At the r2SCAN level, Sr₂YInTe₅ [Cmc2₁, no. 36] shows a V/N of 34.8 Å3/atom.
At the MACE-MPA-0 (machine-learned potential) level, ScLaO₃ [C2/c, no. 15] shows a V/N of 13.6 Å3/atom. Measurements on ScLaO3 (Pnma) find a volume of 13.31 Å³/atom (diffraction).
At the PBE level, Ga3InN4 [C2/m] shows a min. optical phonon freq. at Γ (imag. as negative) of -80.98 cm⁻¹.
According to PBEsol, ordered ZnS₀.₂₅Se₀.₅Te₀.₂₅ [Pmm2, no. 25] (uniaxial strain ∥ [100]: -1%) has a reciprocal of the direction-averaged inverse hole effective mass of 0.237 m_e, a ΔE vs. the undeformed cell of 0.624 meV per atom and an applied uniaxial stress (σ > 0 for tension) of -0.783 GPa.
According to SevenNet-l3i5 (machine-learned potential), CdMnS₂ [P3̄m1, no. 164] (remark: not the ground state) has a c44 of 4.07 GPa, a νH of 0.423, a speed of sound (longitudinal, polycrystalline) of 4.187 km s⁻¹, a S-wave velocity of the polycrystalline material of 1.526 km s⁻¹ and a θD from elastic constants of 191.9 K.
According to PBE, Ba2CoNiTe4 [P4mm] has a mass density of 6.360 g/cc, an average nearest-neighbor distance of 2.804 Å, an a of 4.860 Å, a unit-cell parameter c of 9.977 Å and an average distance from the Te site to the atoms in its nearest-neighbour shell of 2.604 Å.
According to HSE06@PBE, ordered Mg₀.₅Zn₀.₅In₂O₄ [F4̄3m, no. 216] ((001) in-plane biaxial strain of -3%) has a calculated direct band gap of 2.980 eV.
At the r2SCAN level, YRu2P2 [I4/mmm] (-1% uniaxial strain along [001]) shows a N(E) within ~0.2 eV of EF of 0.342 states/eV per atom, a ΔE vs. the undeformed cell of 1.086 meV per atom and an applied uniaxial stress (σ > 0 for tension) of -2.178 GPa.
At the LAK level, 1T-tantalum disulphide shows a N(E) within ~0.2 eV of EF of 0.447 states/eV per atom and a mean Fermi speed of 5.814 10⁵ m/s.
At the PBEsol level, MgZnO2 [Pmm2] (P-4m2 order) shows a calculated energy band gap of 1.88 eV. In the lab, Mg0.5Zn0.5O (alloy) shows a band gap of 4.5 eV (film).
At the PBE+D3(BJ) level, ordered Cd₀.₅Hg₀.₅Br₂ [P4̄m2, no. 115] ((001) in-plane biaxial strain of -0.75%) (remark: without LO-TO splitting) shows an ω_max(Γ) of 191 cm⁻¹.
According to PBEsol, GaAl2Bi3 [P3m1] has a VRH shear modulus G of 21.90 GPa, a Young's modulus E in the Hill approximation of 56.13 GPa, a c11 of 76.19 GPa, a c12 of 27.94 GPa, a c13 of 24.40 GPa and a c33 of 80.18 GPa.
According to MACE-MPA-0 (machine-learned potential), GeBiGa3Te7 [P3m1] (remark: doubtful: it includes the strain energy of another functional's geometry) has a formation energy from the elements of -0.19 eV/atom.
According to WC, B2 CoFe [Pm-3m] has a total magnetic moment per atom of 2.26 μ_B/atom. Experiment gives it a saturation moment per atom of 2.35 μB (CsCl type (B2), atomically ordered).
According to PBE, TiTaC2 [R3m] (+1% biaxial strain in the (0001) plane) has a relative change in the (0001) interplanar spacing of -0.942 %.
At the r2SCAN level, cubic calcium ruthenium trioxide [Pm3̄m, no. 221] (remark: doubtful) shows a maximum atom-resolved spin moment of 1.146 μ_B.